Simulation summary

ZnAt$_2$ (P$\bar{3}$m1, No. 164)
functional: LDA
remark: without LO-TO splitting
ω$_{max}$(Γ): 152 cm⁻¹

In$_5$GaAs$_2$Bi$_4$ (C2, No. 5), in the unit cell of In$_5$GaAs$_2$Sb$_4$
functional: PBEsol
remark: without LO-TO splitting
ω$_{max}$(Γ): 229 cm⁻¹

ThOHCl (R$\bar{3}$m, No. 166)
functional: rVV10
remark: without LO-TO splitting
ω$_{max}$(Γ): 1284 cm⁻¹

ScPd2ZnGa2 (P-3m1)
functional: PBEsol
remark: without LO-TO splitting
ω$_{max}$(Γ): 231 cm⁻¹

Mg4RhAu (P4/mmm)
functional: PBEsol
remark: without LO-TO splitting
ω$_{max}$(Γ): 343 cm⁻¹

K$_2$Na$_2$OSe (P4mm, No. 99)
functional: r2SCAN
remark: without LO-TO splitting
ω$_{max}$(Γ): 263 cm⁻¹

SnTiS$_2$Se$_2$ (P3m1, No. 156), pressurized to 4 GPa
functional: r2SCAN+rVV10
remark: without LO-TO splitting
ω$_{max}$(Γ): 366 cm⁻¹

TiRhAs (F$\bar{4}$3m, No. 216)
functional: r2SCAN
remark: without LO-TO splitting
ω$_{max}$(Γ): 255 cm⁻¹

K2TiRuF6 (Fm-3m)
functional: PBEsol
remark: doubtful; without LO-TO splitting
ω$_{max}$(Γ): 498 cm⁻¹

Mg4Se3Te (Cm)
functional: r2SCAN
remark: without LO-TO splitting
ω$_{max}$(Γ): 309 cm⁻¹

CaF$_2$ (Fm$\bar{3}$m, No. 225), shear strain of +3.38% between the [110] and [001] directions
functional: vdW-DF3-opt1
remark: without LO-TO splitting
ω$_{max}$(Γ): 331 cm⁻¹
observed: unstrained CaF2 (fluorite, Fm-3m): highest zone-centre phonon 323 cm⁻¹ (single crystal, 300 K, Raman spectroscopy)

Fr$_2$TlInBr$_6$ (Fm$\bar{3}$m, No. 225)
functional: HSE06
remark: without LO-TO splitting
ω$_{max}$(Γ): 169 cm⁻¹

RbScO$_2$ (P6$_3$/mmc, No. 194)
functional: r2SCAN
remark: without LO-TO splitting
ω$_{max}$(Γ): 600 cm⁻¹

NaPtPS$_4$ (I4/mcm, No. 140), pressurized to 1 GPa
functional: PBEsol
remark: without LO-TO splitting
ω$_{max}$(Γ): 572 cm⁻¹

HfFeCoGa (F-43m)
functional: HSE06
remark: without LO-TO splitting
ω$_{max}$(Γ): 275 cm⁻¹

GeSe2 (I-42d), -3% biaxial strain in the (110) plane
functional: PBEsol
remark: without LO-TO splitting
ω$_{max}$(Γ): 296 cm⁻¹

InAl$_3$P$_3$Bi (P3m1, No. 156)
functional: PBEsol
remark: without LO-TO splitting
ω$_{max}$(Γ): 423 cm⁻¹

TaPt$_2$ (Immm, No. 71), pressurized to 6 GPa
functional: PBEsol
remark: without LO-TO splitting
ω$_{max}$(Γ): 180 cm⁻¹

CsRbGeCl$_4$ (I4mm, No. 107), +1% uniaxial deformation along [110]
functional: r2SCAN
remark: without LO-TO splitting
ω$_{max}$(Γ): 210 cm⁻¹

Sr$_2$AgAs (Fm$\bar{3}$m, No. 225)
functional: PBEsol+D3
remark: without LO-TO splitting
ω$_{max}$(Γ): 129 cm⁻¹

La7In (Fm-3m), +4.5% uniaxial strain along [110], other dimensions held
functional: HSE06
remark: without LO-TO splitting
ω$_{max}$(Γ): 90 cm⁻¹

CaLa$_2$Te$_3$ (P$\bar{3}$m1, No. 164), shear strain of +5.4% between the [0001] and [1$\bar{1}$00] directions
functional: PET-OMat-S (machine-learned potential)
remark: without LO-TO splitting
ω$_{max}$(Γ): 193 cm⁻¹

MgCd$_5$S$_6$ (Cm, No. 8), -3.6% (010) biaxial strain, out-of-plane dimension fixed
functional: r2SCAN
remark: without LO-TO splitting
ω$_{max}$(Γ): 384 cm⁻¹

Au$_2$CdSiTe$_4$ (I$\bar{4}$, No. 82), in the unit cell of Au$_2$ZnSiTe$_4$
functional: PBEsol
remark: without LO-TO splitting
ω$_{max}$(Γ): 338 cm⁻¹